Calculations on orthorhombic Ti<sub>2</sub>MoN<sub>3</sub> (Immm) (at p = 12 GPa) with r²SCAN yield a maximum first-shell N–neighbour separation r<sub>max</sub> of 2.177 Å and a ΔV/V<sub>0</sub> of -3.494 %. Calculations on Al2CuAgO4 (P-6m2) with GGA-PBEsol yield an E<sub>f</sub> of -2.11 eV atom⁻¹. Calculations on tetragonal Cr<sub>2</sub>Ru<sub>3</sub>Ga (P4/mmm) with PBEsol+DMFT yield a maximum long-time d-shell magnetic moment in the paramagnetic phase of 1.224 Bohr magnetons, a largest instantaneous d-electron local moment of 2.334 Bohr magnetons and a QP mass enhancement of 1.955. Calculations on tetragonal Pd<sub>2</sub>AgGe (P4/mmm) with HSE yield a D(E) averaged from about 0.2 eV below to about 0.2 eV above E<sub>F</sub> of 0.383 states/eV per atom and a mean Fermi velocity ⟨v<sub>F</sub>⟩ of 7.509 10⁵ m/s. Calculations on Na4LiI5 (R-3m) (+2% biaxial strain in the (11-20) plane) with SevenNet-l3i5 (machine-learned potential) yield a cell volume per atom of 34.0 Å^3/atom. With r2SCAN+D3(BJ), we obtain for triclinic C<sub>10</sub>H<sub>8</sub>Cl<sub>2</sub>CuI<sub>2</sub>N<sub>2</sub> (P-1) a cell volume per atom of 13.4 Å^3/atom. When C10H8Cl2CuI2N2 (P-1) is measured, the volume is 13.66 Å³/atom (120 K, diffraction). With MACE-MPA-0+D3(BJ) (machine-learned potential), we obtain for rhombohedral YGaB<sub>2</sub>O<sub>6</sub> (R-3) an elastic tensor component C<sub>44</sub> of 64.12 GPa, a ν<sub>VRH</sub> of 0.303, a polycrystalline longitudinal elastic wave velocity v<sub>l</sub> of 7.586 km/s, an aggregate shear-wave velocity V<sub>S</sub> of 4.032 km/s and a Debye temperature from elastic wave velocities of 617.0 K. Calculations on rhombohedral ZnPbO<sub>3</sub> (R32) with AM05 (remark: doubtful: it includes the strain energy of another functional's geometry) yield an E<sub>f</sub> of -1.00 eV atom⁻¹.